Computed values

Q: What does r2SCAN, with faces that a learned potential relaxed and DFT didn't give for TaMoTe4 (Pmn21)?
A: The formation energy of a 5 nm particle, from slabs that a learned potential relaxed and DFT didn't is -0.235 eV per atom.

Task: estimate the r2SCAN+rVV10 result for rhombohedral Cu5S4 (copper sulfide) (R3m).
Answer: density 5.11 g/cm³, energy above competing phases 51 meV/atom, cohesive energy 3.89 eV/atom and states at Fermi level 0.24 per eV per atom

Task: estimate the DFT (r2SCAN) result for the (210) surface of Ti5Si4 (P41212).
Answer: work function 4.06 eV

Task: estimate the DFT (r2SCAN) result for monoclinic SrIrO4 (strontium iridium oxide) (C2/c).
Answer: shear modulus 30 GPa and Young's modulus 78 GPa

Task: estimate the DFT (r2SCAN) result for tetragonal CaPd4Sb2 (calcium palladium antimonide) (P4_2/mnm).
Answer: formation energy -0.66 eV per atom

Task: estimate the DFT (r2SCAN) result for tetragonal CuCd2InSe4 (copper cadmium indium selenide) (I-42m).
Answer: calculated least direct gap 0.29 eV
In experiments on CuCd2InSe4 (alloy, F-43m), the band gap is 1.05 eV.

Task: estimate the DFT (r2SCAN) result for triclinic Bi7MoSi8O28 (P1).
Answer: bulk modulus 94 GPa

Task: estimate the r2SCAN+rVV10 result for orthorhombic lanthanum diantimonide (Cmce) (face: (0 0 1)).
Answer: surface energy of the lowest termination of (001) 0.64 J/m²

Q: What does r2SCAN+rVV10 give for tetragonal Zn2SiTe4 (I-4)?
A: The bulk modulus is 40 GPa.

Q: What does DFT (r2SCAN) give for rhombohedral rubidium metaborate (R-3c)?
A: The magnetic moment is 0.00 μB per atom.

Q: What does DFT (r2SCAN) give for tetragonal intermetallic Lu5Pd2Bi (I4/mcm)?
A: The volume is 24.3 Å³ per atom.

Task: estimate the DFT (r2SCAN) result for orthorhombic Mn5Ga2Si (manganese gallium silicide) (Cmcm).
Answer: volume 14.1 Å³ per atom

Task: estimate the r2SCAN+rVV10 result for tetragonal GaPb2Sb (gallium lead antimonide) (I-42d).
Answer: shear modulus 17 GPa and Young's modulus 44 GPa

Q: What does hybrid DFT (HSE06) give for monoclinic Ge2VO6 (C2/c) (remark: the magnetic order is undecided)?
A: The magnetic moment is 0.11 μB per atom.

Q: What does DFT (r2SCAN) give for the (111) surface of HoPd5Si (P4/mmm)?
A: The work function is 4.35 eV.

Task: estimate the DFT (r2SCAN) result for tetragonal Sr2FeAlO6 (strontium iron aluminum oxide) (P4/mmm).
Answer: largest atomic moment 2.69 μB, magnetisation 0.40 T, size of the spin polarisation at Fermi level 50 % and lead of parallel spins over the best other order 9 meV per magnetic atom

Q: What does RPBE give for the (110) facet of tetragonal Nb5Sb4 (niobium antimonide) (I4/m)?
A: The adsorption energy of H by RPBE is 0.31 eV, the adsorption energy of OH by RPBE is -0.598 eV and the adsorption energy of H less that of OH by RPBE is 0.91 eV.

Task: estimate the DD-r2SCANH with spin-orbit coupling result for monoclinic InSbSe (Pm).
Answer: calculated band gap 1.55 eV

Q: What does the study of adsorption in BEEF-vdW (on RPBE's structures) give for the cubic intermetallic ErCu4Ag (111) surface (F-43m)?
A: The spread of the adsorption energy of OH over BEEF-vdW's ensemble is 0.24 eV, the spread of the adsorption energy of Cl over BEEF-vdW's ensemble is 0.21 eV and the spread of the adsorption energy of Cl less that of OH over BEEF-vdW's ensemble is 0.07 eV.

Task: estimate the DFT (r2SCAN) result for the (130) surface of Tl5Pb (Cmmm).
Answer: surface energy 0.38 J/m²

Task: estimate the HSEsol result for cubic Hg27AsS26 (F-43m).
Answer: calculated band gap 0.00 eV

Q: What does r2SCAN+rVV10 give for the (021) facet of triclinic AgZn3GaS5 (silver zinc gallium sulfide) (P1) (atoms: as cut)?
A: The semilocal ionisation energy is 5.54 eV and the semilocal electron affinity is 3.36 eV.

Q: What does r2SCANh give for triclinic Ag8InAl7O16 (silver indium aluminum oxide) (P1)?
A: The calculated band gap is 1.87 eV.

Task: estimate the DFT (r2SCAN) result for orthorhombic RbNb3O6(TeO3)2 (Pbcm).
Answer: volume 14.7 Å³ per atom